Calculated properties

CuK4O2RbS (P4/mmm, no. 123) by DFT-LDA (remark: without LO-TO splitting) → ω_max(Γ) 670 cm⁻¹
ordered AlP0.75As0.25 (P3m1, no. 156) by GFN1-xTB (tight binding) (remark: without LO-TO splitting) → ω_max(Γ) 422 cm⁻¹
Nb3Ru6MnFe2 (Immm) by r2SCAN meta-GGA → heat of formation -0.3 eV per atom
Ti3Mo2Co (P4/mmm) by DFT (PBEsol) → volume 14 Å³ per atom
Ag4Pd2Pt3 (Fmm2, no. 42) by HSE06 hybrid DFT → near-Fermi-level density of states (DOS, window half-width ≈ 0.4 eV) 0.411 states/eV per atom, mixing enthalpy with respect to I4/mmm Pd5Ag4 and I4/mmm Pt5Ag4 11.90 meV atom⁻¹
Ba2Au3Si (Pmm2) by LAK → near-Fermi-level density of states (DOS, window half-width ≈ 0.2 eV) 0.512 states/eV per atom
ordered MoSi0.5Ge0.5 (P2/m, no. 10) by PET-OMAD-S (machine-learned potential) → heat of formation 0.0 eV per atom
S4Se6Sn4Ti (P3m1, no. 156), external pressure of 4 GPa by PBEsol+DMFT → calculated bandgap energy 0.0 eV
AsGeHf (P4/nmm, no. 129) by DFT-LDA (remark: doubtful: it includes the strain energy of another functional's geometry) → heat of formation -0.7 eV per atom
CCuNSe (R3m, no. 160) by DFT (PBEsol) → harmonic mean of the directional hole effective masses 0.472 m_e, Hill-averaged shear modulus GH 14.92 GPa, isotropic Young's modulus in the Voigt–Reuss–Hill (VRH) scheme 40.54 GPa, second-order elastic constant C11 53.42 GPa, second-order elastic constant C12 31.00 GPa
AgAu3SbSn (Pmm2, no. 25) by r2SCAN meta-GGA → near-Fermi-level density of states (DOS, window half-width ≈ 0.4 eV) 0.308 states/eV per atom, highest Gamma-point phonon wavenumber of the calculated cell 139.8 cm⁻¹, mixing enthalpy with respect to P4mm Ag4SnSb and P4mm Au4SnSb -41.65 meV atom⁻¹
N2NbY (R-3m, no. 166) by HSE06 hybrid DFT → θD from elastic constants 669.6 K
Cl4Cs2RbTl (I4/mmm, no. 139), uniaxial strain ∥ [001]: -1% by PBEsol+D3(BJ) → volume 35 Å³ per atom
GaIn3SSe3 (Cm, no. 8), external pressure of 4 GPa by rVV10 → volume 26 Å³ per atom
Zr3Co4Ge4 (Immm), -1.6% biaxial strain in the (001) plane by PET-OMat-S (machine-learned potential) (remark: without LO-TO splitting) → ω_max(Γ) 312 cm⁻¹
Rh6TiV (P4/mmm, no. 123) by DFT (PBEsol) → bulk modulus 274 GPa
AsBaCaF (P4/nmm, no. 129) by r2SCAN meta-GGA (remark: without LO-TO splitting) → ω_max(Γ) 260 cm⁻¹
antifluorite CMg2, +3% biaxial strain parallel to (001) by r2SCAN meta-GGA → E_strain 20.77 meV atom⁻¹, direction-averaged in-plane stress σip (positive for tension) 7.825 GPa
Hg2Zn2Se3Te (P-4m2) by DFT-LDA → Hill-averaged shear modulus GH 18.02 GPa, isotropic Young's modulus in the Voigt–Reuss–Hill (VRH) scheme 49.16 GPa, second-order elastic constant C11 90.13 GPa, second-order elastic constant C12 38.02 GPa, second-order elastic constant C13 52.45 GPa, second-order elastic constant C33 77.23 GPa
As7BGa6 (R3m, no. 160) by PET-MAD-S 1.6 (machine-learned potential) → bulk modulus 69 GPa
cubic Laves phase LaRh2 by vdW-DF3-opt1 → heat of formation -0.7 eV per atom
CuMgPtTi (F-43m, no. 216) by r2SCAN+SOC → heat of formation -0.6 eV per atom
As2BiGaIn3Sb (Cm, no. 8) by PET-OMat-S (machine-learned potential) → heat of formation -0.1 eV per atom
Cu2Ag2Al (I4/mmm) by r2SCAN meta-GGA → near-Fermi-level density of states (DOS, window half-width ≈ 0.2 eV) 0.241 states/eV per atom, isotropically averaged Drude plasma energy 7.317 eV, in-plane Drude plasma frequency 7.482 eV, intraband plasma frequency ωp (E ∥ c) 6.975 eV, ⟨ρλ⟩ (orientational average) 10.52 10⁻¹⁶ Ω m², basal-plane resistivity scaling figure of merit (ρ0λ) 9.654 10⁻¹⁶ Ω m²
Mg4Nb2O9 (P63/m, no. 176) by SevenNet-l3i5+D3(BJ) (machine-learned potential) → volume 11 Å³ per atom; vs expt.: Mg4Nb2O9 (P-3c1): volume 10.79 Å³/atom (diffraction)
HfVW2 (Cmmm) by MACE-MPA-0 (machine-learned potential) → bulk modulus 232 GPa
AsF2O6PTi (P3m1, no. 156) by HSE06+D3 (remark: doubtful: two programs disagree under rVV10) → c 6.032 Å
3R-WS2 (R3m), +4.5% shear strain between [1-100] and [11-20] by rev-vdW-DF2 (remark: doubtful: two programs disagree under rev-vdW-DF2) → lattice thermal conductivity κL along c at 300 K 3.036 W/mK; vs expt.: unstrained WS2 (P63/mmc): thermal conductivity 2.9 W/(m K) (along c, 295 K, frequency-domain thermoreflectance)
3R-AgGaO2, uniaxial strain ∥ [11-20]: +2% by r2SCAN meta-GGA (remark: without LO-TO splitting) → ω_max(Γ) 666 cm⁻¹; vs expt.: unstrained AgGaO2 (3-layer polytype, R-3m): highest zone-centre phonon 674 cm⁻¹ (powder, Raman)
C3SSe2Y6 (C2/m, no. 12) by r2SCAN meta-GGA (remark: doubtful: the gap is so narrow that the bands may be crossed or inverted) → calculated bandgap energy 0.1 eV
Al2BaCaIn2Te8 (P422, no. 89) by TASK → harmonic mean of the directional hole effective masses 0.667 m_e
GaRh6Sn4Zn (P6/mmm, no. 191) by HSE06 hybrid DFT → calculated bandgap energy 0.0 eV